DFT (r2SCAN) predicts that WSi2N4 (space group R3m) has a theoretical smallest valence-to-conduction band separation at the same k-point of 2.90 eV.

HSE06+D3 gives KRe8Te8Se8Cl31 (space group P1) a theoretical smallest valence-to-conduction band separation at the same k-point of 1.85 eV, a theoretical electronic band gap Eg with SOC included of 1.75 eV, a ρ of 4.76 g/cm3 and an energy relative to competing phases of 25 meV atom⁻¹.

hybrid DFT (HSE06) predicts that NiSnF₈ (space group P1̄, triclinic) has a theoretical smallest valence-to-conduction band separation at the same k-point of 2.78 eV and a theoretical electronic band gap Eg with SOC included of 2.77 eV.

HSE06+D3 predicts that W3O8(SO4) (space group P1) has a theoretical smallest valence-to-conduction band separation at the same k-point of 2.70 eV, a theoretical electronic band gap Eg with SOC included of 2.63 eV, a ρ of 6.31 g/cm3 and an energy relative to competing phases of 33 meV atom⁻¹.

hybrid DFT (HSE06) gives Y₂HfO₅ (space group Pnma, orthorhombic) a theoretical smallest valence-to-conduction band separation at the same k-point of 5.29 eV and a theoretical electronic band gap Eg with SOC included of 5.29 eV.

hybrid DFT (HSE06) gives Gd2O3 (space group R-3m) a theoretical smallest valence-to-conduction band separation at the same k-point of 4.74 eV. When Gd2O3 (C2/m) is measured, the optical gap is 5.1 eV (roughly, at an unstated temperature, by electron energy-loss spectroscopy, on a thinned polycrystal).

HSEsol gives K₂PbI₄ (space group Cmmm, orthorhombic) a theoretical smallest valence-to-conduction band separation at the same k-point of 3.83 eV, a ρ of 3.91 g/cm3 and an energy relative to competing phases of 0 meV atom⁻¹.

hybrid DFT (HSE06) gives Ca₃MgO₄ (space group I4̄3m, cubic) a theoretical smallest valence-to-conduction band separation at the same k-point of 5.64 eV.

hybrid DFT (HSE06) gives La₃SiPI₂ (space group P2₁/m, monoclinic) a theoretical smallest valence-to-conduction band separation at the same k-point of 0.13 eV and a theoretical electronic band gap Eg with SOC included of 0.12 eV.

hybrid DFT (HSE06) predicts that Pb₂ZnSF₄ (space group Pm, monoclinic) has a theoretical smallest valence-to-conduction band separation at the same k-point of 3.86 eV and a theoretical electronic band gap Eg with SOC included of 3.15 eV.

hybrid DFT (HSE06) gives Cs4MgCd5Te8 (space group I222) a theoretical smallest valence-to-conduction band separation at the same k-point of 2.64 eV and a theoretical electronic band gap Eg with SOC included of 2.38 eV.

hybrid DFT (HSE06) predicts that BiTeSe (space group C2/m, monoclinic) has a theoretical smallest valence-to-conduction band separation at the same k-point of 0.77 eV.

hybrid DFT (HSE06) predicts that lithium gallium disulfide (space group P4̄m2, tetragonal) has a theoretical smallest valence-to-conduction band separation at the same k-point of 3.43 eV. In experiments on LiGaS2 (Pna21), the band gap is 4.15 eV.

hybrid DFT (HSE06) predicts that AuIn5Se8 (space group P-42m) has a theoretical smallest valence-to-conduction band separation at the same k-point of 0.97 eV and a theoretical electronic band gap Eg with SOC included of 0.89 eV.

hybrid DFT (HSE06) predicts that Mg₄As₂Te (space group Fd3̄m, cubic) has a theoretical smallest valence-to-conduction band separation at the same k-point of 1.87 eV and a theoretical electronic band gap Eg with SOC included of 1.76 eV.

r2SCANh predicts that Cd2SnSiAs4 (space group I-4) has a theoretical smallest valence-to-conduction band separation at the same k-point of 1.00 eV, a theoretical electronic band gap Eg with SOC included of 0.93 eV, a ρ of 5.38 g/cm3 and an energy relative to competing phases of 3 meV atom⁻¹.

hybrid DFT (HSE06) gives SrMg2I6 (space group P-31m) a theoretical smallest valence-to-conduction band separation at the same k-point of 4.26 eV.

hybrid DFT (HSE06) predicts that diiridium trioxide (space group R3̄c, rhombohedral) (no spin) has a theoretical smallest valence-to-conduction band separation at the same k-point of 2.80 eV and a ρ of 13.24 g/cm3.

hybrid DFT (HSE06) gives BaSrZrO₄ (space group Pnma, orthorhombic) a theoretical smallest valence-to-conduction band separation at the same k-point of 4.88 eV and a ρ of 5.61 g/cm3.

hybrid DFT (HSE06) gives ZnPo (space group F-43m) a theoretical smallest valence-to-conduction band separation at the same k-point of 0.54 eV.

hybrid DFT (HSE06) gives Cd₃Al₂Ge₃O₁₂ garnet a theoretical smallest valence-to-conduction band separation at the same k-point of 4.26 eV.

hybrid DFT (HSE06) predicts that BeGaAl₂GeN₅ (space group Cmc2₁, orthorhombic) has a theoretical smallest valence-to-conduction band separation at the same k-point of 4.50 eV.

hybrid DFT (HSE06) predicts that Li6ZnGeSi2Te2Se8 (space group P21) has a theoretical smallest valence-to-conduction band separation at the same k-point of 2.83 eV and a theoretical electronic band gap Eg with SOC included of 2.56 eV.

hybrid DFT (HSE06) predicts that chalcopyrite ZnSiP2 (space group I-42d) has a theoretical smallest valence-to-conduction band separation at the same k-point of 1.98 eV. When ZnSiP2 (I-42d) is measured, the smallest direct gap is 2.96 eV (chalcopyrite, 298 K, at Gamma).